DFT results

We ran r2SCAN50 on K2SiAsP (#46) (uniaxial [001] strain of -0.8%) and found that its calculated min. direct gap is 4.560 eV.
We ran vdW-DF-cx on PbSnO3 (lead metastannate) (#140) (+1.5% isotropic strain within the (001) plane) and found that its calculated min. direct gap is 1.651 eV. In the lab, unstrained PbSnO3 (Fd-3m) shows a band gap of 2.8 eV (powder, UV-vis diffuse reflectance).
When CTe2 (carbon ditelluride) (#72) is calculated with r2SCAN+rVV10, the calculated min. direct gap is 0.452 eV.
We ran GW (G0W0@PBE) on tetrabasic lead sulfate (Pb5SO8) (+2% (001) biaxial strain, out-of-plane dimension fixed) and found that its calculated min. direct gap is 3.220 eV.
We ran rev-vdW-DF2 on Hf3PtS7Se (P3m1) and found that its calculated min. direct gap is 1.272 eV.
When C6H5NO3 (P21/m) (at 2 GPa) is calculated with r2SCAN+D3(BJ), the calculated min. direct gap is 2.911 eV.
When corundum-type Mg4Ta2O9 (at 12 GPa) is calculated with TPSSh, the calculated min. direct gap is 5.384 eV.
When ordered Cu2SiTe0.5Se2.5 (#8) is calculated with HSE06, the calculated min. direct gap is 0.868 eV.
When HfSe3 (Cmcm) is calculated with r2SCAN+D3(BJ), the calculated min. direct gap is 0.772 eV.
When Mo3S5Se (#146) is calculated with rev-vdW-DF2 (remark: doubtful: this method may have relaxed the cell to another structure than the given one), the calculated min. direct gap is 0.580 eV.
When C16H10ZnN4O2 (#2) (+2.4% uniaxial deformation along [100], cell otherwise fixed) is calculated with RS-DDH, the calculated min. direct gap is 4.689 eV.
We ran r2SCAN on ordered Sc0.5Al0.5N (#166) and found that its calculated min. direct gap is 3.013 eV.
We ran PBEsol on TiSi3O8 (#10) (+0.5% isotropic strain within the (001) plane) and found that its calculated min. direct gap is 1.182 eV.
When silver copper aluminum sulfide (AgCuAl2S4) (#121) (at 15 GPa) is calculated with LDA, the calculated min. direct gap is 2.086 eV.
We ran r2SCAN0 on ordered In0.875Al0.125Sb (#38) (uniaxial [010] strain of -2%) and found that its calculated min. direct gap is 1.469 eV, its energy relative to the unstrained structure is 3.135 meV/atom and its axial stress under uniaxial loading (tensile positive) is -1.500 GPa.
We ran rev-vdW-DF2 on C6N4 (TCNE) (#215) and found that its calculated min. direct gap is 4.177 eV.